Computed values

1. CrFeB$_8$ (space group P2/m): MACE-MPA-0 (machine-learned potential) mean atomic volume 7.3 Å³ per atom
2. SiGe (space group P63/mmc): PBEsol mean atomic volume 21.4 Å³ per atom
3. HfZr2O6 (space group C2): PBEsol formation enthalpy -3.22 eV atom⁻¹
4. Ta$_2$NbWC$_4$ (space group R3m), shear strain of +4.5% between the [1-100] and [11-20] directions: PET-MAD-S 1.6 (machine-learned potential) ΔE vs. the undeformed cell 9.909 meV/atom, shear stress τ 6.618 GPa
5. WZrS3Se (space group P3m1): LDA (remark: doubtful: it includes the strain energy of another functional's geometry) formation enthalpy -1.20 eV atom⁻¹
6. Ba$_3$Ti$_2$SnO$_9$ (space group Cmmm), biaxially strained by -2% in the (001) plane: MACE-MPA-0 (machine-learned potential) mean atomic volume 13.2 Å³ per atom
7. rhombohedral LaAlO3 (space group R-3c), +2.4% uniaxial strain along [1-100]: HSE06@PBE calculated band gap 5.29 eV [experiment: unstrained LaAlO3 (perovskite, R-3c): band gap = 5.6 eV]
8. Ga3As3H2, sheet, on the lattice of Ga3P3H2: PBEsol directional harmonic mean hole mass ⟨1/m$_h$*⟩⁻¹ 0.152 m_0
9. PtMn (space group P4/mmm), biaxially strained by +1% in the (110) plane: PBEsol (remark: not the ground state) a-axis lattice constant 2.864 Å, c 3.556 Å, ρ 14.24 g/cm3, mean nearest-neighbour distance 2.679 Å, shortest Mn–neighbor distance in the first coordination shell 2.679 Å, maximum first-shell bond length around manganese 2.864 Å [experiment: unstrained PtMn (P4/mmm): a = 2.726, c = 3.712 Å (diffraction)]
10. cassiterite (SnO$_2$), biaxially strained by +2% in the (110) plane: LDA (remark: without LO-TO splitting) highest optical phonon frequency at Γ 721 cm^-1 [experiment: unstrained SnO2 (rutile, P42/mnm): highest zone-centre phonon = 782 cm⁻¹ (single crystal, B2g)]
11. Hf$_2$ZrVO$_8$ (space group Cmmm), biaxially strained by -2.4% in the (001) plane: PBEsol+U largest atomic spin magnetic moment 0.977 μB
12. T′-La$_2$PdO$_4$: r²SCAN a-axis lattice constant 4.066 Å, c 12.56 Å, ρ 7.168 g/cm3, mean nearest-neighbour distance 2.234 Å, shortest La–neighbor distance in the first coordination shell 2.385 Å, maximum first-shell bond length around lanthanum 2.385 Å [experiment: a = 4.055, c = 12.62 Å (diffraction), density = 7.177 g/cm³ (powder, X-ray)]
13. Cr3Si-type Ta$_3$Si, uniaxial ε_[110] = +3%, ε$_⊥$ = 0: PBE DOS near E$_F$ (about ±0.2 eV) 1.078 states/eV per atom, ΔE vs. the undeformed cell 13.14 meV/atom, longitudinal stress in uniaxial tension (+) or compression (−) 8.190 GPa
14. CoAl (space group R-3m): LDA DOS near E$_F$ (about ±0.2 eV) 0.991 states/eV per atom, average electron speed at the Fermi level 3.391 10⁵ m/s, largest atomic spin magnetic moment 0.000 μB
15. ordered Hf$_{0.25}$Ti$_{0.5}$Zr$_{0.25}$N (space group P2/m): PET-OMat-S (machine-learned potential) formation enthalpy -1.77 eV atom⁻¹
16. LiGaSiO$_4$ (space group C2/m), at a pressure of 4 GPa: PBEsol a-axis lattice constant 9.765 Å, unit-cell parameter b 5.573 Å, c 4.731 Å, ρ 4.353 g/cm3, mean nearest-neighbour distance 1.729 Å, shortest O–neighbor distance in the first coordination shell 1.610 Å
17. RbSnF$_3$ (space group Pm-3m): SevenNet-l3i5 (machine-learned potential) Hill shear modulus 16.86 GPa, polycrystalline Young's modulus (Hill) 44.82 GPa, elastic constant C$_{11}$ 86.25 GPa, elastic constant C$_{12}$ 22.60 GPa, elastic constant C$_{44}$ 10.70 GPa, Hill-averaged Poisson ratio 0.330
18. InGaO3 (space group P63/mmc), -1.6% biaxial strain in the (0001) plane: PBE mean atomic volume 11.8 Å³ per atom [experiment: unstrained InGaO3 (P63/mmc): volume = 11.42 Å³/atom (diffraction)]
19. ordered Hg$_{0.25}$Zn$_{0.75}$S (space group P3m1): PET-MAD-S 1.6+D3(BJ) (machine-learned potential) elastic constant C$_{44}$ 20.70 GPa
20. MgZn$_2$O$_3$ (space group P-3m1), at a pressure of 12 GPa: PBE+D4 mean atomic volume 9.2 Å³ per atom
21. ordered Sc$_{0.5}$In$_{0.5}$N (space group Pm), uniaxial ε_[100] = +3%, ε$_⊥$ = 0: PBEsol longitudinal stress in uniaxial tension (+) or compression (−) 10.18 GPa
22. zinc blende ZnS, uniaxial strain ∥ [110]: -1%: r²SCAN+D3(BJ) calculated band gap 2.79 eV [experiment: unstrained ZnS (β, F-43m): band gap = 3.6 eV (0 K)]
23. Al2B4N5P (space group P3m1): LDA DOS near E$_F$ (about ±0.4 eV) 0.176 states/eV per atom
24. wurtzite ZnTe (space group P6$_3$mc): PBEsol (remark: without LO-TO splitting) highest optical phonon frequency at Γ 187 cm^-1 [experiment: ZnTe (zinc blende, F-43m): highest zone-centre phonon = 177 cm⁻¹ (single crystal, 300 K, off-resonance Raman)]